monoclinic MnNi₁₀ in C2/m (+3.6% axial strain in the [010] direction) was studied in r2SCAN, where its magnetic moment equals 0.94 μB/atom. W3Pd2 in I4/mmm (+3% biaxial strain in the (110) plane) was studied in HSE06 (remark: doubtful), where its E_strained − E_unstrained equals 10.83 meV atom⁻¹. Within SevenNet-l3i5 (machine-learned potential), trigonal Ba₃SrZn₃Cl₁₄ in P31m (remark: without LO-TO splitting) is found to have a top zone-centre optical mode of 271 cm^-1. Within PBEsol, cubic TeSe in Fm3̄m is found to have a V/N of 26.1 Å3/atom. Within r2SCAN, orthorhombic Ba₂SrY₃Ag₃Sn₃ in Imm2 is found to have a distance from strontium to the furthest atom in its first coordination sphere of 3.319 angstrom. monoclinic ordered Ta₀.₅Nb₀.₅As₀.₅P₀.₅ in Cm was studied in PBEsol, where its enthalpy of formation equals -0.87 eV per atom. Within Tersoff (force field), 87R-silicon carbide (-0.75% axial strain in the [11̄00] direction) is found to have a V/N of 10.3 Å3/atom. In the lab, unstrained SiC (R3m) shows a volume of 10.36 Å³/atom (diffraction). orthorhombic Fe₅Pb in Cmmm was studied in PET-OMat-S (machine-learned potential), where its B0 equals 110 GPa.